Calculated properties

hexagonal close-packed Os / MACE-MPA-0 (machine-learned potential) / volume 14.2 Å³ per atom [observed: volume 13.99 Å³/atom (diffraction)]
MgHgS2 (space group P-4m2) / r2SCAN / computed band gap 1.51 eV
TaNbN2 (space group P-3m1) / r2SCAN / elastic constant C33 681.8 GPa / elastic constant C44 220.1 GPa / Poisson's ratio (Hill average) 0.234 / longitudinal speed of sound in a polycrystal 7.397 km/s / transverse speed of sound in a polycrystal 4.361 km/s / elastic Debye temperature 654.5 K
NbRu2Al (space group P4/mmm) / PBEsol / elastic Debye temperature 495.3 K
CdCl2 (space group R-3m), uniaxial strain ∥ [11-20]: +1.6% / PET-MAD-S 1.6+D3(BJ) (machine-learned potential) / lowest optical phonon at the zone centre (negative if imaginary) 131.0 cm⁻¹ / mean lattice thermal conductivity at 300 K 2.458 W/(m K) / lattice thermal conductivity across the c axis at 300 K 3.167 W/(m K) / lattice thermal conductivity along the c axis at 300 K 1.039 W/(m K) / mean lattice thermal conductivity at 300 K with a single isotope of each element 2.477 W/(m K)
Zr4CN3 (space group P4/mmm), same cell size and shape as Ti4CN3 / PBEsol / mean distance to the nearest neighbour 2.111 Å / mean distance from the Zr site to its 6 nearest neighbours 2.113 Å
cubic ZnSe / PBEsol / elastic constant C44 39.61 GPa / Poisson's ratio (Hill average) 0.308 / longitudinal speed of sound in a polycrystal 4.407 km/s / transverse speed of sound in a polycrystal 2.321 km/s / elastic Debye temperature 274.1 K [observed: C44 44.05 GPa (single crystal), Poisson's ratio 0.306 (polycrystal, ultrasonic pulse-echo overlap), longitudinal speed of sound 4.37 km/s, transverse speed of sound 2.46 km/s, Debye temperature 271 K (zincblende, calorimetric, low-temperature limit)]
LaSF (space group P4/nmm), biaxially strained by +3% in the (001) plane / PBEsol / energy relative to the unstrained cell 14.07 meV/atom / mean in-plane stress, positive in tension 4.007 GPa
delafossite AgInO2, biaxially strained by +0.5% in the (0001) plane / PBEsol (remark: doubtful: the gap is so narrow that the bands may be inverted) / mean electron effective mass 0.31 electron masses
LiMgAs (space group F-43m) / HSE06 / computed band gap 1.96 eV
AuAg2Sb (space group P3m1) / SevenNet-0 (machine-learned potential) (remark: doubtful: it relaxed to a cell whose proportions differ from the given one's by over 8%) / lowest optical phonon at the zone centre (negative if imaginary) 33.10 cm⁻¹
Na2PdH2 (space group I4/mmm) / PBE / resistivity times mean free path, ρλ (along c) 607.5 10⁻¹⁶ Ω m²
SrAlGeH (space group P3m1), biaxially strained by +2% in the (0001) plane / PBEsol / elastic constant C13 19.59 GPa / elastic constant C33 53.77 GPa / elastic constant C44 41.47 GPa / energy relative to the unstrained cell 7.291 meV/atom / mean in-plane stress, positive in tension 3.034 GPa / Poisson's ratio (Hill average) 0.160
rocksalt TiC (space group Fm-3m), sheared by +1.12% between the [110] and [001] axes / MACE-MPA-0 (machine-learned potential) / energy relative to the unstrained cell 0.713 meV/atom / shear stress 2.007 GPa
ZrTiC (space group R3m) / MACE-MPA-0 (machine-learned potential) / volume 15.1 Å³ per atom
MgGeN2 (space group R-3m), uniaxial strain ∥ [0001]: +0.8% / PBEsol / bulk modulus 192 GPa
Li2PdO2 (space group Immm), uniaxial strain ∥ [010]: -2.25% / PBEsol / bulk modulus 106 GPa
Nb6SnPb (space group Pm-3) / PET-MAD-S 1.6 (machine-learned potential) (remark: doubtful: the cell and its end members may not have kept one structure) / energy of mixing from Nb3Sn and Nb3Pb in the Pm-3n structure 1.989 meV/atom
B2 HfRu (space group Pm-3m) / PBEsol / elastic Debye temperature 355.9 K
AgAuSn (space group I4/mmm) / PET-OMAD-S (machine-learned potential) / bulk modulus 92 GPa
CuNiAl2 (space group Fm-3m) / LDA / bulk modulus 167 GPa
LiNO3 (space group R-3c), +2.4% biaxial strain in the (0001) plane / PBEsol (remark: without LO-TO splitting) / highest zone-center phonon frequency 1402 cm⁻¹ [observed: unstrained LiNO3 (R-3c): highest zone-centre phonon 1385 cm⁻¹ (single crystal, polarized Raman spectroscopy)]
GaAlN2 (space group P4/mmm), +1.5% axial strain along [110] at fixed cross-section / PBEsol / mean distance to the nearest neighbour 2.071 Å / shortest distance from Ga to its first shell of neighbours 2.071 Å / longest distance from Ga to its first shell of neighbours 2.102 Å
fcc La (space group Fm-3m), biaxially strained by -1% in the (001) plane / CHGNet 0.3.0 (machine-learned potential) / energy relative to the unstrained cell -0.200 meV/atom / mean in-plane stress, positive in tension 0.046 GPa